compound, space group, case, observed, theory, remark, result
ordered Cd0.4Zn0.6S0.4Se0.6, "Imm2, orthorhombic", -, -, BEEF-vdW, -, calculated smallest direct gap 1.033 eV
(101) ordered CoGa0.2Al0.8 surface, "P4/mmm, tetragonal", film 11.1 angstroms in thickness, -, PET-OMat-S (machine-learned potential), -, surface energy 2.50 J/m2
ordered Mg0.5Cd0.5HfTiO5, "Cm, monoclinic", -, -, WC, -, hole mass (harmonic mean over directions) 4.393 m_e
HfNiAuAl, P-3m1, "neutral Au vacancy, 32-atom cell", -, r²SCAN, -, density of states within about 0.4 eV of the Fermi level 0.439 states/eV per atom
(10-10) V4In2CN surface, "P-3m1, trigonal", film 10.3 angstroms in thickness, -, MACE-MPA-0 (machine-learned potential), -, surface energy 1.89 J/m2
RbCaVCl6, "P312, trigonal", "Rb_i (q = 0) defect, 27 atoms/cell", -, r²SCAN, -, largest shift of a host atom 0.322 Å
2H-YCuO2, P63/mmc, "La substituting for Y, 1 in 8", undoped YCuO2 (phase not stated): optical gap 3.5 eV, r2SCAN+rVV10, -, calculated widest gap near the Fermi level 2.810 eV; calculated gap between filled and empty levels 2.810 eV
Ca3Mg2In2, -, "(001) film, about 10 Å thick (on the ordered crystal's own axes), with Li for the outermost Ca", -, HSEsol, -, work function 3.45 eV
(010) SrPdNiGa5 surface, "Imm2, orthorhombic", film 17.8 angstroms in thickness, -, PET-OMat-S (machine-learned potential), -, surface energy 0.83 J/m2
La5CuBi3, "P6_3/mcm, hexagonal", "Pd_Cu defect, on 1 of 4 sublattice sites", -, GAM, doubtful: it includes the strain energy of another functional's geometry, substitution energy -1.21 eV
Rb3Mn2Br7, "I4/mmm, tetragonal", "Vac_Mn (q = 0) defect, 24 atoms/cell", -, GGA-PBEsol, not the ground state, net spin moment of the cell 13 μB; largest spin moment on one atom 4.106 μB
BaCu2O4, "I4_1/a, tetragonal", "Vac_Ba (q = 0) defect, 28 atoms/cell", -, LAK, -, net spin moment of the cell 2 μB; largest spin moment on one atom 0.192 μB
Co2Ni7, -, "(11-20) film, about 8 Å thick ({211} on the underlying cubic axes), with Cu for the outermost Ni", -, HSE, -, density of states within about 0.2 eV of the Fermi level 0.172 states/eV per atom; spin polarisation near the Fermi level 13.52 %; largest spin moment on one atom 2.134 μB
In2AsSb, P4/nmm, "(100) surface, 5.7 Å film", -, GGA-PBEsol, -, mean distance to the nearest neighbour 2.822 Å; distance between the film's outermost nuclei 3.751 Å; shortest distance between two atoms 2.685 Å
(11-20) NbPtCu surface, "P-6m2, hexagonal", film 10.8 angstroms in thickness, -, LDA, -, density of states within about 0.2 eV of the Fermi level 0.893 states/eV per atom
ordered BaZn2Si0.5Ge1.5O7, "Pm, monoclinic", -, -, r²SCAN, -, electron effective mass 0.39 m_e
magnesium orthosilicate (Mg2SiO4), "Cmc2_1, orthorhombic", "Pd_Si defect, with 25% palladium", undoped Mg2SiO4 (Pnma): optical gap 8.4 eV (optical absorption and reflectivity), HSE, -, calculated widest gap near the Fermi level 2.935 eV; calculated gap between filled and empty levels 2.935 eV
YZrGe, P4/nmm, "(100) surface, 8.3 Å film", -, r2SCAN+SOC, -, density of states within about 0.2 eV of the Fermi level 0.983 states/eV per atom
HfZr5Ru4, P4/mmm, "(110) surface, 4.6 Å film", -, optB88-vdW, -, work function 4.19 eV
(110) Ni3Cu surface, "P4/mmm, tetragonal", film 7.0 angstroms in thickness, -, HSE, "doubtful: the run may have ended in a false, metastable or unconverged electronic or spin state", work function 4.20 eV
V3MoRu12, "Imm2, orthorhombic", -, -, r²SCAN, "doubtful: the cells may differ in a second way, such as a distortion that only some of them made, so their differences needn't come from the stated change", density of states within about 0.4 eV of the Fermi level 1.051 states/eV per atom; energy of mixing from VRu3 and MoRu3 in the P63/mmc structure 3.031 meV/atom
(10-10) YAuIn surface, "P-62m, hexagonal", film 13.2 angstroms in thickness, -, HSE, -, calculated band gap 0.00 eV
CoAg2Al2, "Fmmm, orthorhombic", -, -, GGA-PBEsol, -, volume 15.1 Å³/atom
Mg2Y3In, P4/mmm, "(110) surface, 10.6 Å film", -, v2-sregTM, -, density of states within about 0.2 eV of the Fermi level 1.231 states/eV per atom